Computed values

GLLB-SC gives WMoSe4 [Cm] (at 4 GPa) a computed minimum direct band gap of 1.603 eV. Experiment gives WMoSe4 (alloy, P63/mmc) at ambient pressure a smallest direct gap of 1.56 eV (optical absorption at room temperature). HSE06 gives 2H delafossite copper aluminum oxide ((11-20) plane strained biaxially by -3.6%, remaining dimensions unchanged) a computed minimum direct band gap of 3.829 eV. r2SCAN predicts that rhombohedral cesium azide [R-3m, rhombohedral] (remark: doubtful: two programs disagree under PBEsol) has a hole eff. mass (directional harmonic avg.) of 2.467 m₀. HSE06 gives ZrNiCuSi2 [I-4m2] (remark: without LO-TO splitting) an ω_max(Γ) of 509 cm-1. HSE06 predicts that trigonal hafnium vanadium gallium nitride HfV3Ga2N2 [P3m1, trigonal] (remark: doubtful: it includes the strain energy of another functional's geometry) has a formation energy from the elements of -0.84 eV per atom. PBEsol gives La2GeSi [Pmc21] an average volume per atom of 25.3 Å³/atom. PBEsol predicts that cubic cesium strontium ruthenium oxide Cs2SrRuO6 [Fm-3m, cubic] has a Poisson's ratio (Voigt–Reuss–Hill average) of 0.282, a polycrystalline P-wave velocity of 4.779 km s⁻¹, a vt (polycrystal) of 2.635 km s⁻¹ and an elastic Debye temperature θD of 344.7 K. PET-OMAD-S (machine-learned potential) predicts that trigonal Al2 Bi1 Ga2 P3 [P3m1, trigonal] has an arithmetic mean of the Voigt and Reuss shear moduli of 29.95 GPa, a Hill-averaged Young's modulus of 78.32 GPa, an elastic stiffness constant C11 of 107.5 GPa, an elastic stiffness constant C12 of 55.44 GPa, an elastic stiffness constant C13 of 37.55 GPa and an elastic stiffness constant C33 of 133.9 GPa. PET-MAD-S 1.6 (machine-learned potential) predicts that trigonal calcium silver sulfide CaAg2S2 [P-3m1, trigonal] has a bulk modulus B0 of 61 GPa. r2SCAN predicts that In6NP2As3 [P3m1] has an average volume per atom of 25.3 Å³/atom. optB88-vdW gives ScVSi [P4/nmm] an average volume per atom of 16.5 Å³/atom. PBEsol gives orthorhombic ordered Cd0.6Zn0.4Te [Imm2, orthorhombic] a bulk modulus B0 of 44 GPa.